Simulation summary

Within HSE, Mg3Ir2CuIn3 intermetallic [P-62m, no. 189] (remark: doubtful: it includes the strain energy of another functional's geometry) is found to have a formation energy of -0.3 eV/atom. Within LDA, an isolated sheet of In2SeTe is found to have a computed widest gap near the Fermi level of 1.018 eV and a computed gap between filled and empty levels of 1.018 eV. Within SCAN+rVV10, the (010) surface of CsLiCdO2 [P-1] (5.6 Å film) is found to have an electron affinity of 2.0 eV. Within vdW-DF-cx, the yttrium ruthenium lead silicide YRuPbSi [P2_1/m, no. 11] is found to have a computed band gap of 0.0 eV. Within HSE, the strontium calcium aluminum oxide SrCaAl2O5 [Cm, no. 8] is found to have a volume of 12 Å³/atom. Within PET-OMAD-S (machine-learned potential), Pd2Au6Al intermetallic [C2/m, no. 12] is found to have a volume of 16 Å³/atom. the Br2INa(11-20) surface [P6_3/mmc, no. 194] (9.2 Å film) was studied in LDA, where its ionization energy equals 6.0 eV. The (100) facet of scandium gold oxide Sc3AuO6 [P-1, no. 2] (9.6 Å film) was studied in N12-SX, where its computed band gap equals 3.9 eV. Within HSE, a neutral Ti vacancy in TiCoAl intermetallic [I4mm, no. 107] (27-atom cell, from the pure elements) (remark: doubtful: it includes the strain energy of another functional's geometry) is found to have a formation energy of 2.0 eV. Within GGA-PBEsol, a substitutional Gd impurity at the Ti site in antiferrodistortive strontium titanium oxide (1 in 8) is found to have a substitution energy of 3.3 eV. Within MACE-MPA-0 (machine-learned potential), Co3PdFe intermetallic [Cmcm, no. 63] is found to have a formation energy of 0.0 eV/atom. Within LDA, CaTi2In4 intermetallic [I4/mmm, no. 139] is found to have a volume of 21 Å³/atom. Within GGA-PBEsol, a neutral B vacancy (site 1 of 2) in As5B2Ga4Sb [P3m1, no. 156] (36-atom cell) (remark: doubtful: the moment doesn't fit the electron count, so bands are partly filled on this k-mesh) is found to have a net spin moment of the cell of 0.898 μB and a largest spin moment on one atom of 0.049 μB. Within GGA-PBEsol, a substitutional Ru impurity at the Co site (site 3 of 5) in Fe7Co5PdNi intermetallic [P4mm, no. 99] (10% Ru) is found to have a lattice constant a of 2.787 Å, a lattice constant c of 20.71 Å, a mean distance from the doped site to its 8 nearest neighbours of 2.476 Å and a change in volume per atom of 1.551 %. The (0001) facet of Ru3Co intermetallic [P6_3/mmc, no. 194] (8.3 Å film) was studied in r²SCAN, where its density of states within about 0.2 eV of the Fermi level equals 1.126 states/eV per atom. Mn substituting for Fe in SrLaFeSnO6 [Pc] (1 in 4) was studied in HSE (remark: not the ground state), where its computed gap between filled and empty levels equals 2.421 eV, its net spin moment of the cell equals 19 μB and its largest spin moment on one atom equals 4.172 μB. Within GGA-PBEsol, the neutral B self-interstitial in B2O6RaSn [R-3, no. 148] (40-atom cell) is found to have a computed widest gap near the Fermi level of 2.774 eV. Within MS-B86bl, zirconium digermanide (ZrGe2) [P6_222, no. 180] (remark: doubtful: it includes the strain energy of another functional's geometry) is found to have a formation energy of -0.6 eV/atom. A substitutional Cd impurity at the In site (site 2 of 2) in Ti12AgIn3 intermetallic [P4/mmm, no. 123] (1 in 6) was studied in GGA-PBEsol, where its substitution energy equals 0.7 eV. Within LDA, Cs2GeBr3Cl2I [Cm] is found to have a hole mass (harmonic mean over directions) of 0.827 m_e. RbCdBiCl6 [P312] was studied in PET-OMAD-S (machine-learned potential), where its bulk modulus equals 13 GPa. Experimentally, AgInTe2 (I-42d) has a band gap of 0.96 eV. Within TASK, AgInTe2 [I-42d] is found to have a computed widest gap near the Fermi level of 0.965 eV and a computed gap between filled and empty levels of 0.965 eV. The (100) facet of platinum palladium antimonide Pt4Pd3Sb [I4/mmm, no. 139] (7.9 Å film) was studied in HSE12s, where its work function equals 5.1 eV. AgAuBr4Cl2Cs2 [I4/mmm, no. 139] was studied in HSE, where its computed widest gap near the Fermi level equals 1.689 eV and its computed gap between filled and empty levels equals 1.284 eV. The (11-20) facet of potassium uranium fluoride KUF6 [R-3, no. 148] (3.8 Å film) was studied in HISS, where its net magnetic moment equals 0.1 μB/atom. A (010) slab of Nb3Mo2Ru intermetallic (about 14 Å thick ({110} on the underlying cubic axes), with Ag for the outermost Ru) was studied in GGA-PBEsol, where its mean distance to the nearest neighbour equals 2.703 Å, its height between the outermost atoms equals 11.39 Å and its distance from a replaced site to the nearest atom of the rest of the film equals 2.838 Å. Within r²SCAN, the (110) surface of Ni4CuAl3 [P4/mmm] (8.1 Å film) is found to have a mean distance to the nearest neighbour of 2.400 Å, a distance between the film's outermost nuclei of 6.298 Å and a shortest distance between two atoms of 2.325 Å. Ag6Cu intermetallic [Immm, no. 71] was studied in GGA-PBEsol, where its density of states within about 0.4 eV of the Fermi level equals 0.262 states/eV per atom, its shear modulus (Hill average) equals 34.31 GPa, its Young's modulus (Hill average) equals 94.24 GPa, its Poisson's ratio (Hill average) equals 0.373, its longitudinal speed of sound in a polycrystal equals 4.009 km/s and its transverse speed of sound in a polycrystal equals 1.802 km/s. Sr substituting for La in La3Cu3Sb4 [I-43d] (1 in 12) was studied in HSE, where its computed widest gap near the Fermi level equals 0.495 eV and its computed gap between filled and empty levels equals 0.000 eV. In the lab, FeNi3 (Pm-3m) shows a volume of 11.14 Å³/atom (diffraction). FeNi3 intermetallic [Fmmm, no. 69] was studied in SevenNet-0 (machine-learned potential), where its volume equals 11 Å³/atom. Within LDA, a neutral N vacancy (3-fold site) in SrMg2WN4 [Pmn21] (32-atom cell) is found to have a net spin moment of the cell of 0.996 μB and a largest spin moment on one atom of 0.412 μB. The (11-20) facet of MgZnGa intermetallic [P-6m2, no. 187] (10.8 Å film) was studied in r²SCAN, where its surface energy equals 0.9 J/m2.